First-principles data

PBE run on Cu7Al2Ga2 (P-6m2), +2% uniaxial strain along [1-100] finished: length of lattice vector a = 4.209 angstrom, unit-cell edge length c = 10.07 angstrom, D_calc = 6.963 g cm⁻³, average nearest-neighbor distance ⟨d_NN⟩ = 2.447 angstrom, minimum distance from Ga to its nearest neighbors = 2.418 angstrom, longest Ga bond length in the first coordination shell = 2.908 angstrom
r²SCAN+rVV10 run on Al3B3N5P (P3m1, trigonal) finished: length of lattice vector a = 2.774 angstrom, unit-cell edge length c = 17.03 angstrom, D_calc = 3.136 g cm⁻³, average nearest-neighbor distance ⟨d_NN⟩ = 1.701 angstrom
PBEsol run on Ba2BiTaO6 (R-3), +1% biaxial strain in the (0001) plane finished: length of lattice vector a = 6.149 angstrom, unit-cell edge length c = 14.51 angstrom, D_calc = 7.976 g cm⁻³, average nearest-neighbor distance ⟨d_NN⟩ = 2.183 angstrom, minimum distance from Ba to its nearest neighbors = 2.736 angstrom, longest Ba bond length in the first coordination shell = 3.099 angstrom
PBE run on ordered Hf0.25Ti0.75N (P4/mmm, tetragonal) finished: length of lattice vector a = 3.075 angstrom, unit-cell edge length c = 8.657 angstrom, D_calc = 7.669 g cm⁻³, average nearest-neighbor distance ⟨d_NN⟩ = 2.106 angstrom, minimum distance from Hf to its nearest neighbors = 2.174 angstrom, longest Hf bond length in the first coordination shell = 2.208 angstrom
rev-vdW-DF2 run on ordered Si1.5Ge0.5C (P3m1, trigonal) finished: length of lattice vector a = 3.035 angstrom, unit-cell edge length c = 20.85 angstrom, D_calc = 3.612 g cm⁻³, average nearest-neighbor distance ⟨d_NN⟩ = 1.984 angstrom, minimum distance from C to its nearest neighbors = 1.862 angstrom, longest C bond length in the first coordination shell = 1.913 angstrom
PBE run on SrTiN2 (P-6m2, hexagonal) finished: length of lattice vector a = 3.958 angstrom, unit-cell edge length c = 4.713 angstrom, D_calc = 4.246 g cm⁻³, average nearest-neighbor distance ⟨d_NN⟩ = 2.285 angstrom
PBE run on ordered Ge0.875Si0.125 (Amm2, orthorhombic) finished: length of lattice vector a = 4.056 angstrom, lattice parameter b = 8.106 angstrom, unit-cell edge length c = 11.43 angstrom, D_calc = 4.740 g cm⁻³, average nearest-neighbor distance ⟨d_NN⟩ = 2.465 angstrom, minimum distance from Si to its nearest neighbors = 2.446 angstrom
PBE run on Sr2TiRuO6 (I4/m, tetragonal), +2.4% biaxial strain parallel to (001) finished: length of lattice vector a = 5.694 angstrom, unit-cell edge length c = 7.784 angstrom, D_calc = 5.529 g cm⁻³, average nearest-neighbor distance ⟨d_NN⟩ = 2.127 angstrom, minimum distance from O to its nearest neighbors = 1.926 angstrom, longest O bond length in the first coordination shell = 2.020 angstrom
PBE run on Sn3Si2C3 (Amm2, orthorhombic) finished: length of lattice vector a = 3.422 angstrom, lattice parameter b = 6.213 angstrom, unit-cell edge length c = 13.95 angstrom, D_calc = 5.020 g cm⁻³, average nearest-neighbor distance ⟨d_NN⟩ = 2.007 angstrom, minimum distance from Si to its nearest neighbors = 2.140 angstrom
PBEsol run on AgFeF4 (Cmmm), -1.5% uniaxial strain along [100] finished: length of lattice vector a = 7.196 angstrom, lattice parameter b = 7.420 angstrom, unit-cell edge length c = 3.150 angstrom, D_calc = 4.732 g cm⁻³, average nearest-neighbor distance ⟨d_NN⟩ = 2.002 angstrom, minimum distance from Fe to its nearest neighbors = 1.882 angstrom
PBE run on ordered Ta5Ge1.5Si1.5 (Fmm2, orthorhombic), +0.8% uniaxial deformation along [100] finished: length of lattice vector a = 9.425 angstrom, lattice parameter b = 12.01 angstrom, unit-cell edge length c = 9.331 angstrom, D_calc = 13.28 g cm⁻³, average nearest-neighbor distance ⟨d_NN⟩ = 2.618 angstrom, minimum distance from Ge to its nearest neighbors = 2.495 angstrom
PBE run on Ag4CuNiSn2 (Pm, monoclinic), -2.4% biaxial strain parallel to (001) finished: length of lattice vector a = 4.947 angstrom, lattice parameter b = 4.535 angstrom, unit-cell edge length c = 6.210 angstrom, D_calc = 9.430 g cm⁻³, average nearest-neighbor distance ⟨d_NN⟩ = 2.793 angstrom, minimum distance from Ni to its nearest neighbors = 2.722 angstrom
r2SCAN run on sillimanite (Al2SiO5) (Pnma) finished: length of lattice vector a = 7.670 angstrom, lattice parameter b = 5.768 angstrom, unit-cell edge length c = 7.497 angstrom, D_calc = 3.245 g cm⁻³, average nearest-neighbor distance ⟨d_NN⟩ = 1.677 angstrom, minimum Al–neighbor distance d_min = 1.710 angstrom [expt.: a = 7.675, b = 5.775, c = 7.486 Å (diffraction, on the paper's own axes), density 3.25 g/cm³ (fibrolite (sillimanite))]
PBEsol run on ordered Zr0.5Ti0.5Si (Pmn21, orthorhombic), -2% uniaxial deformation along [001] finished: length of lattice vector a = 3.715 angstrom, lattice parameter b = 6.736 angstrom, unit-cell edge length c = 5.038 angstrom, D_calc = 5.145 g cm⁻³, average nearest-neighbor distance ⟨d_NN⟩ = 2.516 angstrom, minimum distance from Zr to its nearest neighbors = 2.648 angstrom
PBE run on YSc2N3 (P-3m1) finished: length of lattice vector a = 3.287 angstrom, unit-cell edge length c = 16.09 angstrom, D_calc = 4.872 g cm⁻³, average nearest-neighbor distance ⟨d_NN⟩ = 2.308 angstrom, minimum distance from Y to its nearest neighbors = 2.388 angstrom, longest Y bond length in the first coordination shell = 2.388 angstrom
PBE+D3(BJ) run on NbMoSe4 (P-6m2) finished: length of lattice vector a = 3.349 angstrom, unit-cell edge length c = 12.59 angstrom, D_calc = 6.850 g cm⁻³, average nearest-neighbor distance ⟨d_NN⟩ = 2.561 angstrom
PBE run on Cd2OTe (P3m1, trigonal) finished: length of lattice vector a = 4.078 angstrom, unit-cell edge length c = 7.056 angstrom, D_calc = 6.019 g cm⁻³, average nearest-neighbor distance ⟨d_NN⟩ = 2.391 angstrom, minimum distance from Te to its nearest neighbors = 2.788 angstrom, longest Te bond length in the first coordination shell = 2.901 angstrom
PBE run on Ni2Cu9As3 (Amm2, orthorhombic) finished: length of lattice vector a = 4.184 angstrom, lattice parameter b = 18.33 angstrom, unit-cell edge length c = 4.651 angstrom
PBEsol run on LiBiO3 (R-3c, rhombohedral), P = 4 GPa finished: length of lattice vector a = 5.345 angstrom, unit-cell edge length c = 14.03 angstrom, D_calc = 7.576 g cm⁻³, average nearest-neighbor distance ⟨d_NN⟩ = 1.919 angstrom, minimum distance from Bi to its nearest neighbors = 2.094 angstrom, longest Bi bond length in the first coordination shell = 2.094 angstrom
PBE run on hexagonal CdTe finished: length of lattice vector a = 4.658 angstrom, unit-cell edge length c = 7.639 angstrom, D_calc = 5.552 g cm⁻³, average nearest-neighbor distance ⟨d_NN⟩ = 2.855 angstrom, minimum distance from Te to its nearest neighbors = 2.855 angstrom, longest Te bond length in the first coordination shell = 2.861 angstrom [expt.: a = 4.58, c = 7.5 Å (wurtzite), density 5.9 g/cm³ (wurtzite, 300 K)]
PBE run on Cs2ZrWCl6 (P-3m1) finished: length of lattice vector a = 7.951 angstrom, unit-cell edge length c = 5.360 angstrom, D_calc = 4.264 g cm⁻³, average nearest-neighbor distance ⟨d_NN⟩ = 2.765 angstrom
PBEsol run on LiCu3Al4O8 (C2, monoclinic), -0.5% biaxial strain parallel to (010) finished: length of lattice vector a = 7.412 angstrom, lattice parameter b = 7.608 angstrom, unit-cell edge length c = 6.362 angstrom, D_calc = 4.013 g cm⁻³, average nearest-neighbor distance ⟨d_NN⟩ = 1.802 angstrom, minimum distance from Cu to its nearest neighbors = 1.896 angstrom
PBE run on rhombohedral KNbO3 finished: length of lattice vector a = 5.737 angstrom, unit-cell edge length c = 7.065 angstrom, D_calc = 4.453 g cm⁻³, average nearest-neighbor distance ⟨d_NN⟩ = 2.069 angstrom [expt.: KNbO3 (orthorhombic, Amm2): density 4.617 g/cm³]
PBEsol run on SrHfS3 (P3m1, trigonal) finished: length of lattice vector a = 4.375 angstrom, unit-cell edge length c = 6.864 angstrom, D_calc = 5.288 g cm⁻³, average nearest-neighbor distance ⟨d_NN⟩ = 2.618 angstrom
r2SCAN run on Cd3ZnSe2Te2 (Cm), -2% uniaxial strain along [001] finished: length of lattice vector a = 14.68 angstrom, lattice parameter b = 4.437 angstrom, unit-cell edge length c = 7.498 angstrom, D_calc = 5.648 g cm⁻³, average nearest-neighbor distance ⟨d_NN⟩ = 2.609 angstrom, minimum distance from Cd to its nearest neighbors = 2.659 angstrom
PBEsol run on ScGe (Cmcm, orthorhombic), -1% biaxial strain parallel to (100) finished: length of lattice vector a = 4.000 angstrom, lattice parameter b = 9.908 angstrom, unit-cell edge length c = 3.705 angstrom, D_calc = 5.319 g cm⁻³, average nearest-neighbor distance ⟨d_NN⟩ = 2.643 angstrom, minimum distance from Sc to its nearest neighbors = 2.711 angstrom [expt.: ScGe (Cmcm): a = 4.007, b = 10.06, c = 3.762 Å (powder, diffraction, on the paper's own axes)]
PBE run on Ti3CN2 (P-3m1, trigonal) finished: length of lattice vector a = 3.024 angstrom, unit-cell edge length c = 7.405 angstrom, D_calc = 5.199 g cm⁻³, average nearest-neighbor distance ⟨d_NN⟩ = 2.127 angstrom, minimum distance from C to its nearest neighbors = 2.132 angstrom, longest C bond length in the first coordination shell = 2.132 angstrom
r2SCAN run on Zr3VC4 (Pm-3m) finished: length of lattice vector a = 4.597 angstrom, D_calc = 6.369 g cm⁻³, average nearest-neighbor distance ⟨d_NN⟩ = 2.299 angstrom, minimum distance from Zr to its nearest neighbors = 2.299 angstrom, longest Zr bond length in the first coordination shell = 2.299 angstrom
PBEsol run on wurtzite ZnTe finished: length of lattice vector a = 4.280 angstrom, unit-cell edge length c = 7.046 angstrom, D_calc = 5.732 g cm⁻³, average nearest-neighbor distance ⟨d_NN⟩ = 2.627 angstrom [expt.: a = 4.27, c = 6.99 Å (diffraction); ZnTe (F-43m): density 5.7 g/cm³ (300 K)]
PBE run on MnCo2Ni (Pmm2, orthorhombic) finished: length of lattice vector a = 2.522 angstrom, lattice parameter b = 3.501 angstrom, unit-cell edge length c = 5.040 angstrom, D_calc = 8.638 g cm⁻³, average nearest-neighbor distance ⟨d_NN⟩ = 2.462 angstrom
PBE run on thortveitite-type In2Si2O7, +1.5% biaxial strain parallel to (100) finished: length of lattice vector a = 6.648 angstrom, lattice parameter b = 8.885 angstrom, unit-cell edge length c = 4.837 angstrom, D_calc = 4.755 g cm⁻³, average nearest-neighbor distance ⟨d_NN⟩ = 1.740 angstrom, minimum distance from In to its nearest neighbors = 2.161 angstrom [expt.: In2Si2O7 (C2/m): a = 6.626, b = 8.604, c = 4.707 Å (single crystal, 300 K, single-crystal X-ray diffraction, on the paper's own axes); unstrained In2Si2O7 (C2/m): density 5112 kg/m³]
PBE+U run on MnNbF7 (P21/m, monoclinic) finished: length of lattice vector a = 5.421 angstrom, lattice parameter b = 8.065 angstrom, unit-cell edge length c = 5.729 angstrom, angle β between the conventional lattice vectors a and c = 93.90 degrees